First-principles data

| compound | space group | case | method | remark | result | experiment |
|---|---|---|---|---|---|---|
| Sr3CrN3(0001) slab | P63/m | film 13.1 angstroms in thickness | MACE-MPA-0 (machine-learned potential) | - | specific surface energy 0.54 J/m² | - |
| LiCuBr2(100) slab | Pmn21 | film 4.0 angstroms in thickness | DFT (LDA) | - | computed minimum direct band gap 2.323 eV | - |
| MoRu3Si4 | P-6m2 | - | AM05 | doubtful: it includes the strain energy of another functional's geometry | mixing energy relative to RuSi and MoSi in the P-6m2 structure -14.99 meV/atom | - |
| α-quartz GeO2 | P3121 | (0001) surface, 9.6 Å film | DFT-PBE | - | electron affinity 4.93 eV | - |
| Ti2WMoSe4Te3S | Pm | - | PBE+D3(BJ) | - | V/N 21.6 Å^3/atom | - |
| Fe3Ge(111) slab | Pm-3m | film 6.3 angstroms in thickness | DFT (r2SCAN) | - | electron work function 4.66 eV | - |
| cubic BaSnO3 | Pm-3m | - | DFT (LDA) | doubtful: the pseudopotential, basis or grid may have caused an error | V/N 13.8 Å^3/atom | volume 13.87 Å³/atom (diffraction) |
| CsCl-type NiMn | - | Ag-for-Ni substitution (AgNi), site fraction 1/16 | DFT (r2SCAN) | - | density of states N(E) averaged over approximately E_F ± 0.4 eV 0.500 states/eV per atom; near-E_F spin polarization -38.04 %; total spin moment m_s of the cell 74.05 μ_B; largest atomic spin magnetic moment 3.687 μ_B | - |
| ScInSi2O7 | C2 | Sb-for-Si substitution (SbSi), site fraction 1/6 | DFT-PBEsol | - | total spin moment m_s of the cell 0.995 μ_B; largest atomic spin magnetic moment 0.203 μ_B | - |
| NaCuO2 (sodium cuprate(III)) | C2/m | (010) surface plane, film 8.3 angstroms in thickness | DFT-PBE | - | electron affinity 3.61 eV | - |
| HfTi2NbSi8 | Pm | neutral missing Si atom (VSi) (site 1 of 8), 24 atoms/cell | DFT-PBEsol | - | density of states N(E) averaged over approximately E_F ± 0.4 eV 0.280 states/eV per atom | - |
| PtCoO2 | R-3m | - | PET-OMAD-S (machine-learned potential) | - | V/N 10.1 Å^3/atom | - |
| Si5C4Ge | Cm | Ga-for-Si substitution (GaSi) (next to 3 C), site fraction 1/15 | DFT (r2SCAN) | - | density of states N(E) averaged over approximately E_F ± 0.4 eV 0.047 states/eV per atom | - |
| Ta2NbN3(10-10) slab | P-62c | film 4.5 angstroms in thickness | DFT (r2SCAN) | - | electron work function 4.44 eV | - |
| Mg2CdZnO4 | Pmm2 | - | DFT (r2SCAN) | - | computed largest E_g near the Fermi energy 1.960 eV; computed energy of the lowest unoccupied state relative to the highest occupied state 1.960 eV | - |
| Ge3Si3N8 | R-3m | neutral Ge vacancy (4-fold site), 28-atom cell | DFT-PBE | - | computed largest E_g near the Fermi energy 2.121 eV; computed energy of the lowest unoccupied state relative to the highest occupied state 0.000 eV | - |